Calculated properties

SCAN predicts that trigonal CsHgAlCl₆ (P312) has a CBM effective mass of 0.99 m_0. DD-r2SCANH predicts that trigonal C₆H₁₀O₃ (P3₂) (external pressure of 8 GPa) has a calculated minimum vertical band gap of 8.099 eV. r2SCAN+D3(BJ) gives C4H3BrN2 (P21/c) a calculated minimum vertical band gap of 3.558 eV. HSE06 predicts that tetragonal AgCu₃Zn₄ (P4/mmm) has a calculated energy band gap of 0.00 eV. r²SCAN gives triclinic MgPb₃TeS₂Se (P1) (external pressure of 1.5 GPa) a CBM effective mass of 0.26 m_0. r²SCAN gives cubic Rb₂LiAlH₆ (Fm-3m) a CBM effective mass of 0.47 m_0. HSE06 gives tetragonal PuSbTe (P4/nmm) a calculated energy band gap of 0.00 eV. r²SCAN gives tetragonal Tl₂GeTe (I-42d) a volume per atom of 35.3 Å³ per atom. PBEsol+DMFT predicts that C15 ZrCo₂ ((001) biaxial strain, ε = +0.5%) has a largest long-lived d-shell local moment in the paramagnetic state of 0.236 Bohr magnetons, a largest unscreened (instantaneous) d-shell local moment of 1.483 Bohr magnetons and a mass enhancement factor of 1.428. PBEsol+SOC predicts that cubic elemental manganese (Im-3m) (external pressure of 10 GPa) has a N(E) within ~0.2 eV of EF of 1.948 states/eV per atom, a maximum spin magnetic moment on a single atom of 0.532 Bohr magnetons, a maximum absolute site-resolved orbital moment m_orb of 0.000 Bohr magnetons and an enthalpy relative to the P63/mmc phase of 108.6 meV per atom. In the lab, Mn (I-43m) at ambient pressure shows an ordered moment of 0.6 μB (for Mn). r2SCANh gives rhombohedral BiTl₂FeO₆ (R3) (remark: not the ground state) a calculated energy band gap of 1.46 eV. MACE-MPA-0+D3(BJ) (machine-learned potential) gives rhombohedral CaBi₂ZrO₆ (R3) an elastic tensor component C44 of 36.76 GPa, a polycrystalline Poisson's ratio ν (Hill average) of 0.339, an aggregate compressional wave velocity VP of 4.493 km s⁻¹, a polycrystalline shear wave velocity of 2.217 km s⁻¹ and an elastic Debye temperature θD of 298.9 K. SOGGA predicts that MnPt3O6 (Cmmm) (remark: not the ground state) has a heat of formation of -0.74 eV/atom. PBEsol gives cubic TaMo₁₅ (Pm-3m) a N(E) within ~0.4 eV of EF of 0.598 states/eV per atom, a Voigt–Reuss–Hill shear modulus of 123.9 GPa, a Young's modulus (Voigt–Reuss–Hill average) of 323.6 GPa, an elastic tensor component C11 of 481.6 GPa, an elastic tensor component C12 of 176.5 GPa and a polycrystalline Poisson's ratio ν (Hill average) of 0.306. PBEsol gives trigonal SnHgS₂ (P-3m1) a lattice parameter a of 3.625 angstrom, a unit cell dimension c of 8.842 angstrom, a density of 6.329 g/cm3 and a mean nearest-neighbour (NN) spacing of 2.827 angstrom. r²SCAN gives cubic Hf₄Ni₇Ge₆ (Im-3m) (external pressure of 2.5 GPa) a volume per atom of 14.0 Å³ per atom.